{"formula": "mercuric sulfide", "sg": "No. 152", "case": "at 1 GPa", "measured": "HgS (P3221) at ambient pressure: volume 23.55 Å³/atom (diffraction)", "xc": "SevenNet-0 (machine-learned potential)", "mean atomic volume [Å^3/atom]": 22.2}
{"formula": "Pb2TiSnO6", "sg": "P4/mmm", "xc": "SevenNet-l3i5 (machine-learned potential)", "mean atomic volume [Å^3/atom]": 13.3}
{"formula": "NbW2MoS5Te3", "sg": "Pm", "case": "-2% biaxial strain in the (001) plane", "xc": "rev-vdW-DF2", "mean atomic volume [Å^3/atom]": 20.3}
{"formula": "Ho3Co3Hg", "sg": "Cmcm", "xc": "PBE", "mean atomic volume [Å^3/atom]": 19.5}
{"formula": "nickel monoaluminide", "sg": "No. 187", "measured": "NiAl (Pm-3m): volume 11.96 Å³/atom (diffraction)", "xc": "r2SCAN", "mean atomic volume [Å^3/atom]": 12.2}
{"formula": "aluminum antimonide", "case": "+3% uniaxial strain along [001]", "measured": "unstrained AlSb (F-43m): volume 28.86 Å³/atom (diffraction)", "xc": "PBEsol", "mean atomic volume [Å^3/atom]": 29.5}
{"formula": "Zn3STe2", "sg": "No. 21", "xc": "MACE-MPA-0 (machine-learned potential)", "mean atomic volume [Å^3/atom]": 26.4}
{"formula": "Mn3IrC", "sg": "No. 115", "xc": "PBE", "mean atomic volume [Å^3/atom]": 11.4}
{"formula": "NaIn3", "sg": "No. 221", "xc": "vdW-DF-cx", "mean atomic volume [Å^3/atom]": 25.2}
{"formula": "Ge2N2O", "sg": "Imm2", "measured": "Ge2N2O (Cmc21): volume 13.68 Å³/atom (diffraction)", "xc": "PBEsol", "mean atomic volume [Å^3/atom]": 13.8}
{"formula": "Li2TaNbO6", "sg": "No. 15", "xc": "PBE", "mean atomic volume [Å^3/atom]": 12.5}
{"formula": "Si2CGe", "sg": "P3m1", "case": "+2.4% uniaxial strain along [11-20]", "xc": "PET-OMat-S (machine-learned potential)", "mean atomic volume [Å^3/atom]": 15.4}
{"formula": "niobium(V) oxide", "sg": "No. 59", "measured": "Nb2O5 (C2/c): volume 11.91 Å³/atom (diffraction)", "xc": "MACE-MPA-0 (machine-learned potential)", "mean atomic volume [Å^3/atom]": 14.7}
{"formula": "hcp platinum", "sg": "No. 194", "measured": "Pt (Fm-3m): volume 15.09 Å³/atom (diffraction)", "xc": "r2SCAN", "mean atomic volume [Å^3/atom]": 15.5}
{"formula": "Mg3FeB8", "sg": "Cmmm", "case": "+0.5% biaxial strain in the (001) plane", "xc": "PET-OMat-S (machine-learned potential)", "mean atomic volume [Å^3/atom]": 9.0}
{"formula": "NaY3S3TeSe", "sg": "P-6", "xc": "PBEsol", "mean atomic volume [Å^3/atom]": 37.4}
{"formula": "NiCu", "sg": "No. 12", "case": "-2.4% uniaxial strain along [010]", "xc": "LDA", "mean atomic volume [Å^3/atom]": 10.4}
{"formula": "Ti3Co3GeSi2", "sg": "No. 174", "case": "+2.4% uniaxial strain along [1-100]", "xc": "LDA", "mean atomic volume [Å^3/atom]": 12.5}
{"formula": "Sb2GaAs3", "sg": "P3m1", "xc": "SevenNet-0 (machine-learned potential)", "mean atomic volume [Å^3/atom]": 30.5}
{"formula": "VWO5", "sg": "No. 31", "case": "+1.2% biaxial strain in the (001) plane", "xc": "r2SCAN", "mean atomic volume [Å^3/atom]": 13.1}
{"formula": "Cd2SeSO8", "sg": "No. 38", "xc": "SevenNet-0 (machine-learned potential)", "mean atomic volume [Å^3/atom]": 14.6}
{"formula": "LaNaTa2O7", "sg": "No. 119", "xc": "r2SCAN", "mean atomic volume [Å^3/atom]": 14.7}
{"formula": "NbMoPt6", "sg": "P-6m2", "case": "+1% uniaxial strain along [0001]", "xc": "PBEsol", "mean atomic volume [Å^3/atom]": 15.3}
{"formula": "simple cubic antimony", "measured": "volume 31.55 Å³/atom (diffraction)", "xc": "MS2", "mean atomic volume [Å^3/atom]": 28.4}
{"formula": "Sc3B5N8", "sg": "No. 156", "xc": "PBE+D3(BJ)", "mean atomic volume [Å^3/atom]": 9.9}
{"formula": "AuGaTe2", "sg": "R3m", "xc": "PET-OMat-S (machine-learned potential)", "mean atomic volume [Å^3/atom]": 31.9}
{"formula": "AgCuIn4", "sg": "I422", "case": "+1% uniaxial strain along [001]", "xc": "PBEsol", "mean atomic volume [Å^3/atom]": 20.5}
{"formula": "half-Heusler NiMnSb", "sg": "F-43m", "measured": "volume 17.35 Å³/atom (diffraction)", "xc": "PBEsol", "mean atomic volume [Å^3/atom]": 16.4}
{"formula": "zinc-blende cuprous bromide", "measured": "volume 23.03 Å³/atom (diffraction)", "xc": "SevenNet-0+D3(BJ) (machine-learned potential)", "mean atomic volume [Å^3/atom]": 22.1}
{"formula": "Ge3Si3N8", "sg": "No. 6", "case": "+1.2% biaxial strain in the (100) plane", "xc": "PBE", "mean atomic volume [Å^3/atom]": 11.9}
{"formula": "CdZnSSe", "sg": "No. 156", "xc": "Stillinger-Weber (force field)", "mean atomic volume [Å^3/atom]": 23.6}
{"formula": "HfO2", "sg": "P42/nmc", "case": "-2% biaxial strain in the (110) plane", "measured": "unstrained HfO2 (P21/c): volume 11.53 Å³/atom (diffraction)", "xc": "revPBE", "mean atomic volume [Å^3/atom]": 11.2}